First-principles data

formula & symmetry & case & measured & functional & result \\
\hline
Zn6SeS2Te3 & P31m & - & - & GGA-PBEsol & unit-cell edge length a 7.045 Å; c lattice constant 6.690 Å; crystal density 5.302 g/cm³; nearest-neighbor distance averaged over all atoms 2.418 Å; shortest bond length from Zn to its first coordination sphere 2.316 Å; longest Zn–X distance (X = first-shell neighbor) 2.629 Å \\
Cu2CrGeO5 & P4/nmm & - & - & PBE+U & unit-cell edge length a 6.987 Å; c lattice constant 4.185 Å \\
MnRu$_{2}$Al & I4/mmm & (001)-plane biaxial strain: -1% & - & GGA-PBEsol & unit-cell edge length a 4.134 Å; c lattice constant 5.947 Å; crystal density 9.282 g/cm³; nearest-neighbor distance averaged over all atoms 2.546 Å; shortest bond length from Al to its first coordination sphere 2.546 Å; longest Al–X distance (X = first-shell neighbor) 2.546 Å \\
In$_{3}$GaP$_{4}$ & P$\bar{4}$m2 & - & - & GGA-PBE & unit-cell edge length a 4.128 Å; c lattice constant 11.72 Å; crystal density 4.472 g/cm³; nearest-neighbor distance averaged over all atoms 2.515 Å; shortest bond length from P to its first coordination sphere 2.437 Å; longest P–X distance (X = first-shell neighbor) 2.569 Å \\
B3N2P & Cm & +1.2% uniaxial strain along [010] & - & GGA-PBEsol & unit-cell edge length a 10.17 Å; lattice constant b 2.795 Å; c lattice constant 6.754 Å; crystal density 3.294 g/cm³; nearest-neighbor distance averaged over all atoms 1.638 Å; shortest bond length from B to its first coordination sphere 1.541 Å \\
Mg$_{2}$CdZnO$_{4}$ & P4/mmm & (001)-plane biaxial strain: +3% & - & GGA-PBEsol & unit-cell edge length a 4.532 Å; c lattice constant 4.293 Å; crystal density 5.467 g/cm³; nearest-neighbor distance averaged over all atoms 2.147 Å; shortest bond length from Mg to its first coordination sphere 2.147 Å; longest Mg–X distance (X = first-shell neighbor) 2.266 Å \\
InAlN$_{2}$ & Cm & under uniaxial strain of -1.5% in the [010] direction & - & GGA-PBEsol & unit-cell edge length a 12.17 Å; lattice constant b 3.257 Å; c lattice constant 5.801 Å; crystal density 5.545 g/cm³; nearest-neighbor distance averaged over all atoms 1.955 Å; shortest bond length from Al to its first coordination sphere 1.868 Å \\
Pb$_{3}$ZrTi$_{2}$O$_{9}$ & P4mm & (001)-plane biaxial strain: +1% & - & GGA-PBEsol & unit-cell edge length a 3.993 Å; c lattice constant 12.39 Å; crystal density 8.010 g/cm³; nearest-neighbor distance averaged over all atoms 2.053 Å; shortest bond length from Zr to its first coordination sphere 1.978 Å; longest Zr–X distance (X = first-shell neighbor) 2.049 Å \\
LiLa$_{4}$CuO$_{8}$ & Cmmm & - & a = 5.251, b = 13.154, c = 5.252 Å (diffraction, on the paper's own axes) & DFT-LDA & unit-cell edge length a 5.177 Å; lattice constant b 12.99 Å; c lattice constant 5.170 Å; crystal density 7.200 g/cm³; nearest-neighbor distance averaged over all atoms 2.107 Å; shortest bond length from Cu to its first coordination sphere 1.794 Å \\
Sr$_{2}$V$_{4}$O$_{9}$F$_{2}$ & C2/m & - & - & PBE+U & unit-cell edge length a 14.71 Å; lattice constant b 3.889 Å; c lattice constant 10.11 Å; lattice parameter β (conventional cell) 133.0 degrees \\
SnSi$_{3}$C$_{2}$Ge$_{2}$ & Cm & - & - & GGA-PBEsol & unit-cell edge length a 11.24 Å; lattice constant b 3.148 Å; c lattice constant 7.263 Å; crystal density 4.859 g/cm³; nearest-neighbor distance averaged over all atoms 2.074 Å; lattice parameter β (conventional cell) 98.18 degrees \\
sodium germanate & Cmc2$_{1}$ & pressurized to 5 GPa & Na2GeO3 (Cmc21): a = 10.85, b = 6.21, c = 4.91 Å (diffraction, on the paper's own axes); Na2GeO3 (Cmc21) at ambient pressure: density 3.31 g/cm³ (295 K) & r²SCAN & unit-cell edge length a 10.71 Å; lattice constant b 6.073 Å; c lattice constant 4.712 Å; crystal density 3.609 g/cm³; nearest-neighbor distance averaged over all atoms 1.897 Å; shortest bond length from Ge to its first coordination sphere 1.715 Å \\